Compound	Symmetry	Case	Theory	Volume [Å³/atom]	experiment
Sc2InAl2N5	R3m, #160	-	r2SCAN+D3(BJ)	10.3	-
Pt4ZrS5Se5	P3m1	-	r2SCAN+D3(BJ)	20.7	-
CrC	Fm-3m	+0.8% biaxial strain in the (110) plane	PET-OMat-S (machine-learned potential)	8.5	-
YBiSbInO6	R3, #146	2 GPa	DFT (LDA)	14.3	-
TiV3Ru4	Im-3m, #229	-	DFT (r2SCAN)	13.7	-
Mg2CuI6	C2/m, #12	-	rVV10	33.1	-
BC8 silicon	-	biaxially strained by +1% in the (110) plane	DFT (r2SCAN)	18.6	unstrained Si (Ia-3): volume 18.26 Å³/atom (diffraction)
palladium	Fm-3m, #225	biaxially strained by +1.6% in the (110) plane	GFN1-xTB (tight binding)	16.0	unstrained Pd (Fm-3m): volume 14.71 Å³/atom (diffraction)